Simulation summary

zirconium nitride (ZrN) (P6₃/mmc), +3% equibiaxial strain in (0001), other strain components zero | PET-OMAD-S (machine-learned potential) (remark: without LO-TO splitting) | highest optical phonon frequency at Γ: 606 cm-1
AuKH₂O₂ (Pm) | SevenNet-0 (machine-learned potential) (remark: without LO-TO splitting) | highest optical phonon frequency at Γ: 3669 cm-1
La2NClI2 (P-4m2) | SevenNet-l3i5 (machine-learned potential) (remark: without LO-TO splitting) | highest optical phonon frequency at Γ: 295 cm-1
ZnCdGa4O8 (F-43m) | MACE-MPA-0 (machine-learned potential) (remark: without LO-TO splitting) | highest optical phonon frequency at Γ: 701 cm-1
CuSbS2 (R3m) | PET-OMat-S (machine-learned potential) (remark: without LO-TO splitting) | highest optical phonon frequency at Γ: 298 cm-1; vs measured: CuSbS2 (chalcostibite, Pnma): highest zone-centre phonon = 335 cm⁻¹ (film, Raman)
rock-salt VC (Fm-3m), -1% biaxial strain in the (001) plane | GFN1-xTB (tight binding) (remark: without LO-TO splitting) | highest optical phonon frequency at Γ: 459 cm-1
MoSb (P-6m2) | PET-MAD-S 1.6 (machine-learned potential) (remark: without LO-TO splitting) | highest optical phonon frequency at Γ: 250 cm-1
HfSrCO (P3m1) | DFT-PBEsol (remark: without LO-TO splitting) | highest optical phonon frequency at Γ: 592 cm-1
AlPO₄ (I4̄), -1.2% uniaxial strain parallel to [110] | AM05 (remark: without LO-TO splitting) | highest optical phonon frequency at Γ: 1056 cm-1
CaF2 (Fm-3m), -1% biaxial strain in the (001) plane | WC (remark: without LO-TO splitting) | highest optical phonon frequency at Γ: 329 cm-1; vs measured: unstrained CaF2 (fluorite, Fm-3m): highest zone-centre phonon = 320 cm⁻¹ (Raman spectroscopy)
ordered In₀.₅Ga₀.₅Te (I4/mcm), +2.4% uniaxial strain parallel to [001] | PET-OMAD-S (machine-learned potential) (remark: without LO-TO splitting) | highest optical phonon frequency at Γ: 207 cm-1
beta-Si₃N₄, at 8 GPa | PET-MAD-S 1.6 (machine-learned potential) (remark: without LO-TO splitting) | highest optical phonon frequency at Γ: 1088 cm-1; vs measured: Si3N4 (beta, P63/m) at ambient pressure: highest zone-centre phonon = 1045 cm⁻¹ (ceramic, 300 K, micro-Raman)
Zn₅Pb₂STe₆ (R3m) | SevenNet-0+D3(BJ) (machine-learned potential) (remark: without LO-TO splitting) | highest optical phonon frequency at Γ: 264 cm-1
rhenium lithium chloride (ReLi₂Cl₆) (R3̄) | rVV10 (remark: not the ground state; without LO-TO splitting) | highest optical phonon frequency at Γ: 335 cm-1
Zn₂BeCdSe₂Te₂ (Cmm2) | SevenNet-0+D3(BJ) (machine-learned potential) (remark: without LO-TO splitting) | highest optical phonon frequency at Γ: 459 cm-1
Sb₄GaVSe₁₀ (Cm) | DFT-PBE (remark: without LO-TO splitting) | highest optical phonon frequency at Γ: 348 cm-1